| crystal | symmetry | system | theory | remark | result | experiment |
|---|---|---|---|---|---|---|
| InGa2AlAs4 | I-4 | - | LDA | - | formation enthalpy -0.32 eV/atom | - |
| SrIrCoB2 | I-4m2 | - | vdW-DF | - | average DOS within approximately ±0.2 eV of the Fermi level 0.218 states/eV per atom | - |
| MgZnCd5O7 | Cm | - | MACE-MPA-0 (machine-learned potential) | - | formation enthalpy -1.42 eV/atom | - |
| In3NSb2 | I-4m2 | - | PBEsol | without LO-TO splitting | highest optical phonon frequency at Γ 323 1/cm | - |
| Zr2CoSi2 | C2/m | +1.6% [010] uniaxial strain | PET-MAD-S 1.6 (machine-learned potential) | - | lowest zone-center optical phonon frequency (negative if imaginary) 119.4 1/cm | - |
| disodium tellurate | I4/mmm | - | TASK | - | calculated band gap 2.57 eV | - |
| Cs2ClBr | P4/mmm | - | PBEsol | - | lowest zone-center optical phonon frequency (negative if imaginary) 27.17 1/cm; ⟨ε∞⟩ 2.572; static refractive index n(0) averaged over directions 1.604; Δn (ne − no) -0.001 | - |
| ZrMoV4 | F-43m | - | AM05 | - | volume 14.9 A^3/atom | - |
| Mg2Hg2Se3Te | P3m1 | biaxially strained by +2% in the (0001) plane | PBEsol | - | volume 29.8 A^3/atom | - |
| Cu2GeS2Te | Imm2 | +1% [010] uniaxial strain | HSE06 | - | calculated minimum direct band gap 1.264 eV; strain energy per atom 0.631 meV atom⁻¹; uniaxial stress (tension positive) 0.945 GPa | - |
| LuSeF | P4/nmm | on the lattice of LaSeF | HSE06 | - | calculated minimum direct band gap 2.563 eV | - |
| Au3TaTe4 | P-43m | - | LDA | - | volume 28.7 A^3/atom | - |
| Na2LaBiS4 | P2/m | +0.5% uniaxial strain along [100] | r2SCAN | - | longest center-to-vertex distance in the La coordination polyhedron 2.896 Å; average transverse strain -0.101 % | - |
| PtAl7 | C2/m | - | r2SCAN | - | λ 0.438; electron mean free path at room temperature 10.59 nm | - |
| CsK2I3 | P-3m1 | - | DSH | - | calculated minimum direct band gap 6.565 eV | - |
| MgCuPtZn3 | Amm2 | - | r2SCAN | - | calculated density 8.615 g/cm^3; average nearest-neighbor distance ⟨dNN⟩ 2.577 Å; mean Pt–neighbor distance (6 nearest neighbors) 2.575 Å; mean Cu–neighbor distance (6 nearest neighbors) 2.555 Å | - |
| CaRhSn3 | I4mm | - | PET-OMAD-S (machine-learned potential) | - | volume 24.4 A^3/atom | - |
| LaAlSeS | Pm | -0.8% biaxial strain in the (001) plane | PET-OMAD-S (machine-learned potential) | without LO-TO splitting | highest optical phonon frequency at Γ 301 1/cm | - |
| Ru4Cu3NiP4 | P-43m | on the lattice of Ru4NiPd3P4 | LDA | doubtful | average DOS within approximately ±0.4 eV of the Fermi level 0.457 states/eV per atom | - |
| AuAsO2 | P2_1/m | biaxially strained by +0.8% in the (001) plane | r2SCAN | - | static refractive index n(0) averaged over directions 2.495 | - |
| Ba2MnZn2As2O2 | I4/mmm | biaxially strained by -0.5% in the (001) plane | r2SCAN | - | lowest zone-center optical phonon frequency (negative if imaginary) 62.67 1/cm | - |
| hexagonal ZrP | P63/mmc | - | PBEsol | - | volume 18.1 A^3/atom | ZrP (Fm-3m): volume 18.30 Å³/atom (diffraction) |
| elemental fluorine | C2/m | at p = 4.5 GPa | optB86b-vdW | - | volume 11.1 A^3/atom | - |
| NaCl-type yttrium monophosphide | - | - | HSE06 | - | calculated band gap 0.00 eV | band gap 1.0 eV |